DFT results

trigonal ordered AlSe0.75S0.25 (space group P3m1, trigonal), -0.8% biaxial strain in the (0001) plane by PBE+D3(BJ) -> mean atomic volume 23 Å^3/atom
Ti2CSn MAX phase by DFT (PBE) -> mean atomic volume 15 Å^3/atom
cubic palladium (Pd) (space group Fm-3m, cubic) by TPSS -> mean atomic volume 15 Å^3/atom [experimental value: volume 14.75 Å³/atom (diffraction)]
diamond cubic silicon by DFT (r2SCAN) -> mean atomic volume 20 Å^3/atom [experimental value: volume 20.02 Å³/atom (298 K, diffraction)]
δ-Al3Ni2 by EAM (force field) -> mean atomic volume 16 Å^3/atom
brookite titania (space group Pbca, orthorhombic), +0.8% biaxial strain in the (010) plane by Buckingham (force field) -> mean atomic volume 11 Å^3/atom [experimental value: unstrained TiO2 (Pbca): volume 10.72 Å³/atom (diffraction)]
tetragonal TiCoGa5 intermetallic (space group P4/mmm, tetragonal) by DFT (PBE) -> mean atomic volume 15 Å^3/atom
CSi2 (space group C2/m) by DFT (r2SCAN) -> mean atomic volume 12 Å^3/atom
HfSi3O8 (space group C222) by DFT (PBEsol) -> mean atomic volume 10 Å^3/atom
orthorhombic zirconium nickel arsenide (ZrNiAs) (space group Pnma, orthorhombic) by DFT (PBE) -> mean atomic volume 16 Å^3/atom
orthorhombic hafnium zirconium titanium oxide (HfZrTi2O8) (space group Pmm2, orthorhombic) by MACE-MPA-0 (machine-learned potential) -> mean atomic volume 13 Å^3/atom
Ta2TiC3 (space group P-3m1) by DFT (r2SCAN) -> mean atomic volume 11 Å^3/atom